orthorhombic Ti2N2O (space group Cmc2_1) | PBE+rVV10L | ΔEf -1.9 eV/atom
tin selenide (SnSe), nanosheet | DFT (LDA) | VBM depth below vacuum 4.5 eV
orthorhombic TiMo2CrB4 (space group Amm2), (100) plane strained biaxially by +2% | DFT (PBE) | density of states N(E) averaged over approximately EF ± 0.2 eV 0.541 states/eV per atom | spin polarization near EF 11.33 % | highest spin magnetic moment among all atomic sites 0.601 Bohr magnetons | total energy per atom referenced to zero strain 13.82 meV/atom | average of the two in-plane principal stresses (tension taken as positive) 10.85 GPa
Ge5SnSiC5 (space group Pm), -0.5% uniaxial strain along [010] | MACE-MPA-0 (machine-learned potential) | total energy per atom referenced to zero strain 0.131 meV/atom | uniaxial tensile stress (negative in compression) -0.610 GPa
monoclinic Mg4HfSiO8 (space group C2/m), at 12 GPa | MACE-MPA-0 (machine-learned potential) | mean atomic volume 10 Å^3/atom
tetragonal NaLi2CuO2 (space group I4mm), (001) biaxial strain, ε∥ = +3%, ε⊥ = 0 | DFT (PBEsol) | total energy per atom referenced to zero strain 6.600 meV/atom | average of the two in-plane principal stresses (tension taken as positive) 3.260 GPa
ZnHfP2 (space group R3m), at 1 GPa | HSE06@PBE | calculated energy band gap 1.2 eV
trigonal zinc silicon nitride (ZnSiN2) (space group P3m1), at 6 GPa | DFT (PBE) | a-axis lattice constant 3.041 Å | c-axis length 5.214 Å | mass density 4.832 g/cm³ | mean NN distance 1.781 Å | min. Zn–1NN distance 1.940 Å | longest Zn–neighbour distance in the first coordination sphere 2.075 Å
cubic strontium titanate, lattice fixed to that of BaTiO3 | DFT (PBE) | calculated energy band gap 1.7 eV [expt.: unstrained SrTiO3 (Pm-3m): band gap 3.2 eV (powder, photoelectrochemical photocurrent spectrum)]
B1 niobium carbide | CHGNet 0.3.0 (machine-learned potential) | mean atomic volume 11 Å^3/atom [expt.: volume 11.16 Å³/atom (diffraction)]
monoclinic In5AlSbPAs4 (space group Pm) | PET-OMat-S (machine-learned potential) | VRH shear modulus G 24.95 GPa | modulus of elasticity (Hill average) 63.95 GPa | Poisson's ratio from the Hill-averaged bulk and shear moduli 0.282 | estimated Vickers hardness (empirical correlation) 3.767 GPa | longitudinal wave velocity of the polycrystalline aggregate 4.044 km/s | polycrystalline shear wave velocity 2.229 km/s
cubic molybdenum phosphide (MoP) (space group Fm-3m) | revTPSS | density of states N(E) averaged over approximately EF ± 0.2 eV 1.177 states/eV per atom | average electron speed at the Fermi level 3.964 10⁵ m/s
rhombohedral FeNi2TeO6 (space group R3), (0001) biaxial strain, ε∥ = +2%, ε⊥ = 0 | DFT (PBE) (remark: not the ground state) | calculated energy band gap 0.0 eV
NbTeF2 (space group P4/mmm) | DFT (PBEsol) | mass density 4.882 g/cm³ | mean NN distance 2.189 Å | a-axis lattice constant 4.044 Å | c-axis length 5.378 Å | Nb-site bond length averaged over the 4 nearest neighbours 2.022 Å
InHgO (space group P4/mmm), on the lattice of InNaO | WC | density of states N(E) averaged over approximately EF ± 0.2 eV 0.361 states/eV per atom
monoclinic ordered Mg0.25Cd0.25Zn0.5Se (space group Cm) | SevenNet-0 (machine-learned potential) | VRH shear modulus G 18.02 GPa | modulus of elasticity (Hill average) 48.28 GPa | Poisson's ratio from the Hill-averaged bulk and shear moduli 0.339 | longitudinal wave velocity of the polycrystalline aggregate 3.987 km/s | polycrystalline shear wave velocity 1.967 km/s | elastic-constant Debye temperature TD 222.0 K